First-principles data

| crystal | space group | case | method | theoretical minimum vertical band gap [eV] | experiment |
|---|---|---|---|---|---|
| Sr₂ZrPbO₆ | Amm2 | lattice parameters set to Sr₂ZrTiO₆ values | DFT (PBE) | 2.408 | - |
| ditantalum pentoxide | Pmmn | - | DFT (PBE) | 3.188 | Ta2O5 (Amm2): band gap = 4.0 eV (powder, diffuse reflectance) |